First-principles data

Pb4Cd3SnSe8 in Pm, neutral Sn_i, 32 atoms per supercell, pure elements as reference
functional: TPSS
remark: doubtful: it includes the strain energy of another functional's geometry
formation energy: 1.8 eV

InGa2Sb3 in C2221, (010) slab, 9.4 Å thick film
functional: DFT-HSE06
remark: doubtful: the cells may differ in a second way, such as a distortion that only some of them made, so their differences needn't come from the stated change
average DOS within approximately ±0.2 eV of the Fermi level: 0.262 states/eV per atom

V5W4Ru, film with its surfaces parallel to the (101) planes, approx. thickness: 9 Å, orientation: {510} (parent cubic basis), substitution: Nb for outermost V
functional: DFT-HSE06
work function: 3.7 eV

V3Nb2Cr2 in C2/m
functional: DFT-r2SCAN
average distance from V to its 2 nearest neighbors: 2.533 Å

ZrMo2Se4Te2 in Cm, free-standing 2D crystal, 1 layer thick
functional: PET-OMAD-S (machine-learned potential)
remark: doubtful: it includes the strain energy of another functional's geometry
E_f: -0.7 eV per atom

IrZn2Ge in P63/mmc, (0001) surface, 4.1 Å film
functional: WC
average DOS within approximately ±0.2 eV of the Fermi level: 0.239 states/eV per atom

CdHg2ZnS4 in P3m1, (11-20) surface, 8.1 Å film
functional: DFT-PBEsol
calculated electronic band gap: 1.3 eV

Zr6AlO in R-3, (11-20) slab, 4.2 Å thick film
functional: DFT-HSE06
remark: doubtful: it includes the strain energy of another functional's geometry
surface energy σ: 2.0 J/m²

Be2ZnTe3 in Cc, Ag_Zn, sublattice concentration 1/6
functional: DFT-PBEsol
energy of substitution: 1.3 eV

ZnIn2GeO6 in R3, Cd_In (site 1 of 2), sublattice concentration 1/8
functional: DFT-r2SCAN
unit-cell edge length a: 5.282 Å
c: 13.89 Å
average nearest-neighbor distance at the 6-coordinate dopant site: 2.251 Å
per-atom volume change ΔV/V_0: 0.018 %

K3CuC4N4 in R3c
functional: evGW0@r²SCAN
calculated largest energy gap near the Fermi level: 6.944 eV
calculated energy gap between occupied and unoccupied states: 6.944 eV

Hf2Ti3Al2C3 in R3m, B_C (next to 6 Hf), sublattice concentration 1/12
functional: DFT-r2SCAN
energy of substitution: 1.7 eV

Sr2AgAuO4 in C2/m, Ca_Sr, sublattice concentration 1/6
functional: DFT-PBEsol
energy of substitution: -0.2 eV

Zr2V2C3N in C2/m
functional: r²SCAN+SOC
average DOS within approximately ±0.4 eV of the Fermi level: 0.396 states/eV per atom

Ni6ZnAl8 in R-3, neutral Ni_Al (6-fold site), 60 atoms per supercell, pure elements as reference
functional: DFT-r2SCAN
formation energy: 1.9 eV

TiSnS3Se in Pm, sheet, 2 layers
functional: HISS
remark: doubtful: the step to a band edge, which was taken from another method's bands, may not hold here
calculated electronic band gap: 1.4 eV

PdNb2S6 in C2/m, Cl_S (site 1 of 3), 16.7% Cl-doped
functional: TM
average DOS within approximately ±0.4 eV of the Fermi level: 0.330 states/eV per atom

CdZn2Se3 in Cc
functional: DFT-HSE06
separation of the closest pair of atoms: 2.462 Å

α-CsReO4
functional: TPSS
remark: doubtful
calculated electronic band gap: 1.5 eV

Mg2Au in C2/m
functional: DFT-r2SCAN
atomic volume: 18 Å3/atom
observed: Mg2Au (Pnma): volume 19.01 Å³/atom (diffraction)

Na2SrO2 in P-3m1, La_Sr, sublattice concentration 1/6
functional: DFT-r2SCAN
unit-cell edge length a: 3.770 Å
c: 6.282 Å
average nearest-neighbor distance at the 6-coordinate dopant site: 2.499 Å

K2V2HF3Cl4 in Fmmm
functional: PBEsol+DMFT
maximum PM-phase persistent d-shell moment: 2.012 μB
maximum instantaneous local moment of a d shell: 2.194 μB

Zn6S5Se in Pm, neutral V_Zn (site 2 of 6), 24 atoms per supercell, pure elements as reference
functional: DFT (LDA)
remark: doubtful: it includes the strain energy of another functional's geometry
formation energy: 3.9 eV

Be4B in P4/nmm, neutral V_B, 40-atom host supercell
functional: DFT (LDA)
average DOS within approximately ±0.4 eV of the Fermi level: 0.128 states/eV per atom